DFT-r2SCAN gives TiPdGe (space group P$\bar{6}$2m, no. 189) (+3.6% equibiaxial strain in (0001)) a lowest zone-center optical phonon frequency (negative if imaginary) of 65.97 1/cm.
DFT-PBEsol predicts that Li$_3$NbS$_3$Te (space group R3m, no. 160) (-1% equibiaxial strain in (0001)) has a static dielectric constant of 5.
HSEsol+SOC gives InAl4SbAs4 (space group R3m) (-1% biaxial strain in the (11-20) plane) a mean atomic volume of 24 Å^3/atom.
PET-OMAD-S (machine-learned potential) gives V$_3$MoSi$_2$ (space group Cmmm, no. 65) a Voigt–Reuss–Hill shear modulus of 70.60 GPa, an isotropic Young's modulus in the Voigt–Reuss–Hill (VRH) scheme of 189.0 GPa, a Poisson's ratio (Voigt–Reuss–Hill average) of 0.339, a speed of sound (longitudinal, polycrystalline) of 6.710 km s⁻¹, a v$_t$ (polycrystal) of 3.313 km s⁻¹ and a Debye temperature (elastic) of 469.5 K.
DFT-HSE06 predicts that Sr3TiAl2O9 (space group P-3m1) (-0.5% biaxial strain in the (0001) plane) has a mean atomic volume of 11 Å^3/atom.
DFT-PBEsol predicts that BaSc$_2$O$_2$ (space group I4/mmm, no. 139) has an electronic density of states near the Fermi level (within about 0.2 eV) of 0.583 states/eV per atom, a Voigt–Reuss–Hill shear modulus of 22.35 GPa, an isotropic Young's modulus in the Voigt–Reuss–Hill (VRH) scheme of 56.03 GPa, a stiffness matrix element C11 of 98.68 GPa, a stiffness matrix element C12 of 12.11 GPa and a stiffness matrix element C13 of 22.41 GPa.
DFT-HSE06 gives YZrAl$_4$ (space group F$\bar{4}$3m, no. 216) an electronic density of states near the Fermi level (within about 0.2 eV) of 0.273 states/eV per atom.
r2SCAN+D3(BJ) gives As$_4$O$_2$SeS$_3$ (space group P1, no. 1) an electron effective mass m* of 0.34 m_0.
r2SCAN+SOC gives RbCd$_4$P$_2$As (space group P4/mmm, no. 123) an electron effective mass m* of 0.10 m_0.
PBEsol+D3(BJ) gives Ba$_3$SiO (space group Imma, no. 74) (remark: doubtful: it includes the strain energy of another functional's geometry) a formation energy per atom of -1.3 eV per atom.
r2SCAN+SOC predicts that YRu$_2$Ga$_2$C (space group P4/mmm, no. 123) has an electronic density of states near the Fermi level (within about 0.2 eV) of 0.477 states/eV per atom.
DD-r2SCANH predicts that lithium iodide (space group P$\bar{3}$m1, no. 164) ([1$\bar{1}$00] axis strained uniaxially by +1%) has a calculated E$_g$ (direct) of 6.675 eV. As measured, unstrained LiI (Fm-3m) has a band gap of 6.4 eV.
vdW-DF3-opt2 gives Mg2Ga (space group P4/nmm) (on the lattice of Mg2Si) an electronic density of states near the Fermi level (within about 0.2 eV) of 0.380 states/eV per atom.
DFT-HSE06 gives orthorhombic cesium lead bromide (uniaxial ε_[001] = +1.6%, ε$_⊥$ = 0) a calculated E$_g$ (direct) of 3.892 eV.
MACE-MPA-0 (machine-learned potential) gives V$_4$Fe$_3$Co$_3$Al$_2$ (space group I4/mmm, no. 139) a bulk modulus B$_0$ of 172 GPa.
revTPSS gives In$_3$AlP$_3$As (space group Amm2, no. 38) (remark: doubtful: it includes the strain energy of another functional's geometry) a formation energy per atom of -0.2 eV per atom.
M08-HX predicts that GaAl$_2$P$_2$As (space group I$\bar{4}$m2, no. 119) (uniaxial ε_[110] = +4.5%, ε$_⊥$ = 0) has a calculated E$_g$ (direct) of 4.441 eV.
DFT-HSE06 predicts that CsSrIrH$_6$ (space group F$\bar{4}$3m, no. 216) (cell parameters taken from CsBaIrH$_6$) has a calculated band gap of 4.2 eV.
DFT-PBEsol gives LaAuSn (space group P63mc) (-2% biaxial strain in the (0001) plane) a lowest zone-center optical phonon frequency (negative if imaginary) of 55.67 1/cm.
PET-MAD-S 1.6 (machine-learned potential) gives TiMoGeC3 (space group P3m1) a lowest zone-center optical phonon frequency (negative if imaginary) of 48.56 1/cm.
DFT-r2SCAN gives RbAlTe2 (space group C2/c) (on the lattice of CsAlTe2) a lowest zone-center optical phonon frequency (negative if imaginary) of 15.12 1/cm, a ⟨ε$_∞$⟩ of 4.147 and a zero-frequency electronic refractive index (directional average) of 2.036.
BLYP predicts that aluminum phosphate (space group F$\bar{4}$3m, no. 216) (cell parameters taken from AlVO$_4$) has a lowest zone-center optical phonon frequency (negative if imaginary) of 185.9 1/cm.
MACE-MPA-0 (machine-learned potential) gives Hf$_3$Ru$_6$In$_2$Ga (space group Immm, no. 71) a formation energy per atom of -0.5 eV per atom.
MACE-MPA-0 (machine-learned potential) predicts that AuCuAsO$_4$ (space group I$\bar{4}$, no. 82) has a mean atomic volume of 14 Å^3/atom.